Calculated properties

* AlCsSe$_3$ (Cc): r2SCAN average volume per atom 33.9 A^3/atom
* Cr$_4$Ta$_5$W (P4/mmm), external pressure of 3 GPa: optPBE-vdW electronic DOS in a window of about ±0.2 eV centered on the Fermi energy 0.937 states/eV per atom
* CrTa$_8$ (I4/mmm): PBEsol (remark: without LO-TO splitting) highest-frequency Γ mode without LO–TO splitting 196 1/cm
* H$_2$La$_2$STe (P-3m1), under uniaxial strain of +3% in the [1-100] direction, other dimensions fixed: HSE06 calculated energy band gap 2.49 eV
* zircon scandium vanadate: PBEsol average volume per atom 11.6 A^3/atom; vs experiment: volume 11.79 Å³/atom (296 K, diffraction)
* FeTi2Si2 (P4/mbm), on the lattice of FeTi2Ge2: PBEsol magnetization M 0.22 Bohr magnetons per atom
* cesium hexafluoroiridate(IV) (Fm-3m), biaxial ε$_∥$ = +2%, (111) plane: vdW-DF-C09 magnetization M 0.11 Bohr magnetons per atom
* X2-YSO, +2% equibiaxial strain in (001), other strain components zero: r2SCAN (remark: doubtful) harmonic mean of the directional hole effective masses 2.087 m_e
* CrMo3 (Fm-3m), at 5 GPa: PBEsol B$_0$ 296 GPa
* Co$_2$IrW (Cmcm), biaxial ε$_∥$ = +0.8%, (010) plane: PBEsol lattice parameter a 5.334 Å, unit-cell edge length b 8.893 Å, c-axis length 4.184 Å, mass per unit volume 16.53 g cm⁻³, mean NN distance 2.522 Å, minimum first-shell distance around W 2.521 Å
* B2 RuTi, -1.5% uniaxial deformation along [111]: TPSS electronic DOS in a window of about ±0.2 eV centered on the Fermi energy 0.263 states/eV per atom, avg. Fermi velocity v$_F$ 6.881 10⁵ m/s, ΔE vs. the undeformed cell 2.898 meV/atom, σ$_{uniaxial}$ (tensile > 0) -4.035 GPa
* BrF$_6$Na (R-3m): HSE06 mass per unit volume 2.842 g cm⁻³, mean NN distance 2.008 Å, lattice parameter a 5.394 Å, c-axis length 15.09 Å
* Al$_2$Ti$_2$W (C2/m): optB88-vdW electronic DOS in a window of about ±0.2 eV centered on the Fermi energy 0.718 states/eV per atom
* Ni$_6$Pd$_2$SbSn$_3$ (Pmm2): HSE06 average volume per atom 16.0 A^3/atom
* Cu2AlInO4 (R-3m): PBEsol (remark: doubtful: two programs disagree under PBEsol) harmonic mean of the directional hole effective masses 2.230 m_e
* SrPb2Hf3O9 (Cmmm): PBEsol ΔH$_f$ -2.89 eV per atom
* chalcopyrite CdSnAs2 (I-42d): optPBE-vdW ΔH$_f$ -0.12 eV per atom; vs experiment: formation enthalpy -60.7 kJ/mol
* Al$_3$As$_4$In$_2$Sb (I-4m2): PET-MAD-S 1.6 (machine-learned potential) polycrystalline shear modulus in the Voigt-Reuss-Hill approximation 30.45 GPa, aggregate Young's modulus Y (VRH) 78.09 GPa, single-crystal elastic constant C11 105.6 GPa, single-crystal elastic constant C12 26.89 GPa, single-crystal elastic constant C13 46.64 GPa, single-crystal elastic constant C33 86.30 GPa
* C$_5$H$_8$F$_4$N$_2$O (C2/c): r²SCAN+D3(BJ) lowest optical-branch frequency at the BZ center (negative for an imaginary mode) 23.49 1/cm
* MnRu3 (Pmmn), +1.2% biaxial strain in the (001) plane: r2SCAN first-shell Mn bond distance (max.) 2.694 Å, ε$_{zz}$ (z normal to the (001) plane) -0.820 %
* Mo$_2$S$_2$Se$_4$W (Cm): r²SCAN+D3(BJ) (remark: doubtful) CBM effective mass 0.64 m_e
* AuNi$_3$ (P6$_3$/mmc), lattice parameters set to Ni$_3$In values: MACE-MPA-0 (machine-learned potential) polycrystalline shear modulus in the Voigt-Reuss-Hill approximation 46.90 GPa, aggregate Young's modulus Y (VRH) 126.2 GPa, single-crystal elastic constant C11 185.0 GPa, single-crystal elastic constant C12 114.0 GPa, single-crystal elastic constant C13 95.31 GPa, single-crystal elastic constant C33 254.4 GPa
* Ag$_8$Nb (I4/mmm): SevenNet-0 (machine-learned potential) B$_0$ 97 GPa
* Al$_4$InNP$_4$ (Imm2): PBEsol polycrystalline shear modulus in the Voigt-Reuss-Hill approximation 46.41 GPa, aggregate Young's modulus Y (VRH) 119.7 GPa, ν$_H$ 0.289, calculated Vickers hardness (empirical relation) 7.008 GPa, polycrystalline P-wave velocity 7.056 km/s